{"formula": "Mg8Pb3Si", "sg": "Pm-3m, No. 221", "xc": "DFT (PBEsol)", "formation energy [eV/atom]": -0.09}
{"formula": "ordered Mg0.5Cd0.5Se", "sg": "R-3m, No. 166", "xc": "DFT (PBE)", "volume [Å³/atom]": 22.5}
{"formula": "cubic CaF2", "xc": "DFT-LDA", "electron effective mass [m_e]": 0.55}
{"formula": "Li", "sg": "Im-3m, No. 229", "case": "-1.5% biaxial strain in the (111) plane", "xc": "r2SCAN meta-GGA", "resistivity at 300 K [μΩ cm]": 10.1, "lab value": "unstrained Li (bcc, Im-3m): resistivity = 8.5 μΩ cm (273 K, limit for highest purity, annealed)"}
{"formula": "Ba3SrN2Br2", "sg": "Pm", "xc": "LDA (VWN)", "remark": "doubtful: it includes the strain energy of another functional's geometry", "energy of mixing from Sr2NBr and Ba2NBr in the R-3m structure [meV/atom]": 10.24}
{"formula": "CaMgO2", "sg": "P4/mmm", "xc": "DFT-LDA", "remark": "doubtful: it includes the strain energy of another functional's geometry", "energy of mixing from CaO and MgO in the Fm-3m structure [meV/atom]": 147.6}
{"formula": "Mg3Sb2", "sg": "P-3m1, No. 164", "xc": "DFT (PBE)", "volume [Å³/atom]": 26.4, "lab value": "volume = 26.18 Å³/atom (diffraction)"}
{"formula": "Ti2PtAl", "sg": "I4/mmm, No. 139", "xc": "DFT (PBEsol)", "remark": "without LO-TO splitting", "highest zone-center phonon [cm-1]": 352}
{"formula": "NaInO2", "sg": "R-3m, No. 166", "case": "-0.5% uniaxial strain along [0001]", "xc": "DFT (PBEsol)", "remark": "doubtful", "lattice thermal conductivity along the c axis at 300 K [W/(m K)]": 4.919}
{"formula": "cubic ReO3", "sg": "Pm-3m, No. 221", "case": "+2.4% biaxial strain in the (001) plane", "xc": "r2SCAN meta-GGA", "resistivity times mean free path, ρλ (along c) [10⁻¹⁶ Ω m²]": 13.32, "energy relative to the unstrained cell [meV/atom]": 31.44, "mean in-plane stress, positive in tension [GPa]": 15.01}
{"formula": "Cu", "sg": "Fm-3m", "xc": "DFT (PBEsol)", "lattice constant a [Å]": 3.563, "density [g/cm³]": 9.333, "mean distance to the nearest neighbour [Å]": 2.519, "shortest distance from Cu to its first shell of neighbours [Å]": 2.519, "longest distance from Cu to its first shell of neighbours [Å]": 2.519, "lab value": "a = 3.615 Å (291 K, X-ray diffraction), density = 8.94 g/cm³ (ccp, 293 K)"}
{"formula": "LiPd", "sg": "P-6m2, No. 187", "xc": "DFT (PBE)", "remark": "without LO-TO splitting", "highest zone-center phonon [cm-1]": 388}